{"formula": "C₃HfV₄", "sg": "No. 194", "xc": "GFN1-xTB (tight binding)", "remark": "doubtful: it relaxed to a cell whose proportions differ from the given one's by over 8%", "volume per atom [Å3/atom]": 11}
{"formula": "PbTe₂Zn", "sg": "No. 166", "xc": "MACE-MPA-0 (machine-learned potential)", "elastic stiffness constant C44 [GPa]": 18.28}
{"formula": "cubic KNbO₃", "case": "+2.25% (001) biaxial strain, out-of-plane dimension fixed", "xc": "PBE", "theoretical band gap [eV]": 1.3}
{"formula": "ZnF2", "sg": "Pbcn", "xc": "PET-OMat-S+D3(BJ) (machine-learned potential)", "volume per atom [Å3/atom]": 12, "measured": "ZnF2 (P42/mnm): volume 11.56 Å³/atom (diffraction)"}
{"formula": "B₃N₂P", "sg": "No. 187", "xc": "PET-OMat-S (machine-learned potential)", "remark": "doubtful: it includes the strain energy of another functional's geometry", "formation enthalpy [eV/atom]": -0.3}
{"formula": "NbO₅Ta", "sg": "No. 10", "xc": "PBE", "CBM effective mass [m_0]": 1.43}
{"formula": "Co₂Fe₃Pt", "sg": "No. 164", "xc": "vdW-DF2", "remark": "doubtful: it includes the strain energy of another functional's geometry", "formation enthalpy [eV/atom]": 0.0}
{"formula": "AlMg", "sg": "No. 123", "xc": "PBEsol", "volume per atom [Å3/atom]": 19}
{"formula": "B2 AuMg", "sg": "Pm-3m", "xc": "LDA", "theoretical band gap [eV]": 0.0}
{"formula": "Co₃Fe₄Mn", "sg": "No. 123", "xc": "MACE-MPA-0 (machine-learned potential)", "remark": "without LO-TO splitting", "highest optical phonon frequency at Γ [cm^-1]": 243}
{"formula": "TiSiO4", "sg": "Cmmm", "case": "at 5 GPa", "xc": "MACE-MPA-0 (machine-learned potential)", "volume per atom [Å3/atom]": 9}
{"formula": "As₂Nb₃P₂Ta", "sg": "No. 8", "case": "(001) biaxial strain, ε = +2%", "xc": "r²SCAN", "d_max from Ta to its first coordination shell [Å]": 2.625, "out-of-plane strain normal to (001) [%]": -1.641}
{"formula": "S₇Sn₄Te", "sg": "No. 156", "xc": "vdW-DF-C09", "theoretical band gap [eV]": 0.0}
{"formula": "CuGaO₂", "sg": "No. 166", "case": "with the lattice vectors of CuAlO₂", "xc": "SCAN", "CBM effective mass [m_0]": 0.52}
{"formula": "Mo", "sg": "Im-3m", "xc": "PBE", "volume per atom [Å3/atom]": 16, "measured": "volume 15.59 Å³/atom (diffraction)"}
{"formula": "dhcp Ag", "xc": "PBEsol", "electronic DOS in a window of about ±0.2 eV centered on the Fermi energy [states/eV per atom]": 0.272, "mean carrier speed at the Fermi energy [10⁵ m/s]": 13.61, "structural energy difference ΔE relative to the bcc phase [meV per atom]": -30.07}
{"formula": "C₃Ta₂W", "sg": "No. 12", "xc": "PBEsol", "minimum distance from Ta to its nearest neighbors [Å]": 2.194, "d_max from Ta to its first coordination shell [Å]": 2.222}
{"formula": "Cu₂Te₂Tl", "sg": "No. 139", "xc": "PBE", "electronic DOS in a window of about ±0.2 eV centered on the Fermi energy [states/eV per atom]": 0.352}
{"formula": "BaO₆Ru₂Sr", "sg": "No. 44", "case": "(001) biaxial strain, ε = +2%", "xc": "PBE", "electronic DOS in a window of about ±0.2 eV centered on the Fermi energy [states/eV per atom]": 0.433, "spin polarization near the Fermi level [%]": -20.31, "maximum local spin moment [μ_B]": 1.219}
{"formula": "B1 CSi", "xc": "PET-MAD-S 1.6 (machine-learned potential)", "Voigt–Reuss–Hill shear modulus [GPa]": 251.6, "VRH-averaged elastic modulus E [GPa]": 566.5, "elastic stiffness constant C11 [GPa]": 444.0, "elastic stiffness constant C12 [GPa]": 156.5, "elastic stiffness constant C44 [GPa]": 365.9, "ν (Hill average)": 0.126, "measured": "CSi (phase not stated): shear modulus 179 GPa (ceramic, armour-grade tile, density 3.152 g/cm3, ultrasonic); CSi (α, P63mc): Young's modulus 400 GPa (ceramic, sintered), Poisson's ratio 0.14"}
{"formula": "scheelite GeHfO₄", "case": "uniaxial [100] strain of -1.5%", "xc": "HSE06@PBE", "theoretical minimum direct band gap [eV]": 5.985}
{"formula": "MoS₄W", "sg": "No. 187", "case": "+2% (0001) biaxial strain, out-of-plane dimension fixed", "xc": "LDA", "theoretical band gap [eV]": 0.6, "measured": "unstrained MoS4W (alloy, P63/mmc): band gap 1.4 eV (photoluminescence at ambient conditions)"}
{"formula": "HfTiN2", "sg": "P-6m2", "xc": "LDA", "formation enthalpy [eV/atom]": -2.1}
{"formula": "C₂SiSn", "sg": "No. 156", "xc": "PBEsol", "elastic stiffness constant C13 [GPa]": 63.28, "elastic stiffness constant C33 [GPa]": 417.3, "elastic stiffness constant C44 [GPa]": 94.30}